Task: estimate the PBEsol result for a rhombohedral AgSbTe$_{2}$(10-14) slab.
Answer: vacuum work function 4.31 eV

Q: What does r2SCAN give for the (10-11) surface of GdIr3B2 [P6/mmm]?
A: The vacuum work function is 4.03 eV.

Task: estimate the r2SCAN result for an eta-Mn$_{3}$N$_{2}$(001) slab.
Answer: vacuum work function 3.42 eV

Q: What does r2SCAN+rVV10 give for a 2H-NbSe$_{2}$(0001) slab?
A: The vacuum work function is 5.64 eV.
Experimentally, NbSe2 (P63/mmc) has a work function of 5.9 eV.

Q: What does r2SCAN give for a Hf$_{3}$Si$_{2}$(111) slab [P4/mbm]?
A: The vacuum work function is 4.18 eV.

Q: What does r2SCAN give for the (10-12) surface of Sc3Zr2Sb3 [P63/mcm]?
A: The vacuum work function is 3.65 eV.

Task: estimate the r2SCAN result for the (10-10) surface of Lu2Se [P63/mmc].
Answer: vacuum work function 3.93 eV

Task: estimate the r2SCAN+rVV10 result for a RuSb(011) slab [Pnma].
Answer: vacuum work function 4.85 eV

Q: What does r2SCAN give for a FeCo$_{6}$Al$_{3}$(10-1) slab [P2$_{1}$/m]?
A: The vacuum work function is 4.34 eV.

Task: estimate the r2SCAN result for a CuSbTe(301) slab [Pnma].
Answer: vacuum work function 4.67 eV

Q: What does r2SCAN give for a La$_{13}$Ga$_{2}$(-211) slab [P-1]?
A: The vacuum work function is 2.99 eV.

Task: estimate the PBEsol result for a beta-ZrSi(001) slab.
Answer: vacuum work function 3.63 eV